DFT results

PET-MAD-S 1.6 (machine-learned potential) gives a free-standing 2D crystal of HfNb₃S₈ (hafnium niobium sulfide) a largest normal-mode wavenumber at the simulation cell's Brillouin-zone center of 366.8 1/cm.
GGA-PBE predicts that the (110) surface plane of ZnTe (zinc telluride) (#216) (6.4 Å thick film) has a valence band maximum below the vacuum level of 5.2 eV. As measured, it has an ionisation energy of 5.76 eV ((110) face).
GGA-PBEsol gives a neutral Si vacancy (next to 1 Ge and 3 Si) in GeSi2 (P-3m1) (24-atom cell) a mean outward relaxation of the nearest neighbours around the defect of -0.556 Å and a max. displacement of host atoms of 2.109 Å.
r²SCAN gives LuVS₄ (lutetium vanadium sulfide) (#141) a volume per atom of 23 Å³/atom.
GGA-PBEsol predicts that rock salt AgCl (#225) has a volume per atom of 20 Å³/atom. As measured, it has a volume of 21.33 Å³/atom (diffraction).
GGA-PBEsol gives the (010) surface plane of ordered Mg₀.₂₅Cd₀.₂₅Zn₀.₅O (#8) (5.0 Å thick film) a mean NN distance of 1.933 Å, a slab thickness between the outermost nuclei of 3.576 Å and a shortest interatomic distance of 1.862 Å.
GGA-PBE gives the (100) surface plane of ordered PdGe₀.₅Si₀.₅ (#51) (9.8 Å thick film) a work function of 4.6 eV.
GGA-PBEsol gives a (112̄0) thin film of Ca₂N (calcium nitride) (thickness ~9 Å, Sr replacing the outermost Ca atoms) a DOS near E_F (about ±0.2 eV) of 0.402 states/eV per atom.